{"compound": "WSe2", "space_group": "P-6m2, #187", "method": "r2SCAN+D3(BJ)", "theoretical energy band gap [eV]": 1.44, "measured": "WSe2 (P-6m2): optical gap 1.66 eV (film, 1 layer, 300 K, micro-photoluminescence)"}
{"compound": "SrCa3Ir2Ag2N2", "space_group": "Fmmm, #69", "method": "SevenNet-0 (machine-learned potential)", "softest optical mode frequency at q = 0 (negative if unstable) [1/cm]": -38.40}
{"compound": "Fe6InSb", "space_group": "P4/mmm", "system": "+1.2% biaxial strain in the (001) plane", "method": "HSE12", "theoretical energy band gap [eV]": 0.00}
{"compound": "K2NaHfOF5", "space_group": "I4mm, #107", "method": "HSE", "theoretical smallest direct gap [eV]": 6.451}
{"compound": "Mn2Co3Au3", "space_group": "Pmmm", "method": "r²SCAN", "magnetic moment per atom [μB/atom]": 1.68}
{"compound": "Fe3Cu", "space_group": "Pmm2, #25", "method": "DFT-LDA", "remark": "doubtful", "magnetic moment per atom [μB/atom]": 0.58}
{"compound": "SrHfTeO6", "space_group": "P312, #149", "method": "N12", "total (electronic + ionic) dielectric constant": 10.8}
{"compound": "Ni4Co2AuIn3", "space_group": "Pm, #6", "system": "+1.5% equibiaxial strain in (001), other strain components zero", "method": "GGA-PBEsol", "theoretical energy band gap [eV]": 0.00}
{"compound": "Ta2NiSi3", "space_group": "Fmmm, #69", "method": "PBEsol+DMFT", "maximum PM-phase persistent d-shell moment [Bohr magnetons]": 0.024, "highest instantaneous on-site magnetic moment of the d electrons [Bohr magnetons]": 0.940, "QP mass enhancement": 1.015}
{"compound": "Hf2TlC MAX phase", "system": "+1.5% axial strain in the [0001] direction", "method": "r²SCAN", "cell parameter a [Å]": 3.321, "c-axis length [Å]": 14.95, "ρ [g/cm^3]": 13.34, "average nearest-neighbor distance ⟨d_NN⟩ [Å]": 2.493, "shortest bond length from Hf to its first coordination sphere [Å]": 2.267, "largest Hf–ligand distance in the first coordination shell [Å]": 2.267, "measured": "unstrained Hf2TlC (M2AX (211 MAX phase), P63/mmc): density 13.65 g/cm³ (theoretical density from lattice parameters); unstrained Hf2TlC (MAX phase, P63/mmc): a = 3.32, c = 14.62 Å"}
{"compound": "TaW3Se8", "space_group": "Pmm2, #25", "method": "rev-vdW-DF2", "mean density of states in a window of roughly ±0.4 eV centred on E_F [states/eV per atom]": 0.310}
{"compound": "AgCu8", "space_group": "I4/mmm, #139", "method": "EAM (force field)", "atomic volume [A^3/atom]": 12.6}
{"compound": "Sr2Pd3ZnGe4", "space_group": "P-4m2", "system": "+0.5% uniaxial strain along [001]", "method": "r2SCAN+SOC", "atomic volume [A^3/atom]": 19.9}
{"compound": "β-CuCNS", "space_group": "P6_3mc, #186", "system": "-0.8% axial strain in the [1-100] direction", "method": "GGA-PBEsol", "atomic volume [A^3/atom]": 16.6, "measured": "unstrained CuCNS (Pbca): volume 16.53 Å³/atom (diffraction)"}
{"compound": "Ti2FePtCo2Al2", "space_group": "P-4m2", "method": "PBEsol+SOC", "theoretical energy band gap [eV]": 0.00}
{"compound": "Sn2GeSiN4", "space_group": "I-4, #82", "system": "with the lattice vectors of Zn2GeSiN4", "method": "GGA-PBEsol", "mean density of states in a window of roughly ±0.2 eV centred on E_F [states/eV per atom]": 0.284}
{"compound": "NiAgIn4", "space_group": "P4/mmm, #123", "method": "r²SCAN", "mean density of states in a window of roughly ±0.2 eV centred on E_F [states/eV per atom]": 0.344}
{"compound": "CoAsS", "space_group": "P2_13, #198", "method": "WC", "remark": "doubtful: it includes the strain energy of another functional's geometry", "relative energy vs. the Pca21 polymorph [meV/atom]": 5.29}
{"compound": "AlSiSbN4", "space_group": "R3, #146", "method": "r²SCAN", "atomic volume [A^3/atom]": 16.7}
{"compound": "Ba2SrRuO6", "space_group": "Fm-3m, #225", "method": "r²SCAN", "atomic volume [A^3/atom]": 15.7}
{"compound": "Cs2AuRhF6", "space_group": "Fm-3m, #225", "method": "PET-MAD-S 1.6 (machine-learned potential)", "atomic volume [A^3/atom]": 17.6}
{"compound": "Ga4In3P5As2", "space_group": "R3m, #160", "system": "under biaxial strain of +3% in the (0001) plane", "method": "PET-MAD-S 1.6 (machine-learned potential)", "atomic volume [A^3/atom]": 24.4}
{"compound": "C3H6CrN2O6", "space_group": "P21/m", "system": "-0.75% biaxial strain in the (001) plane", "method": "HSE", "theoretical energy band gap [eV]": 2.84}
{"compound": "ScAl2CNO", "space_group": "R-3m, #166", "method": "vdW-DF-cx", "remark": "doubtful: it includes the strain energy of another functional's geometry", "formation energy from the elements [eV/atom]": -1.79}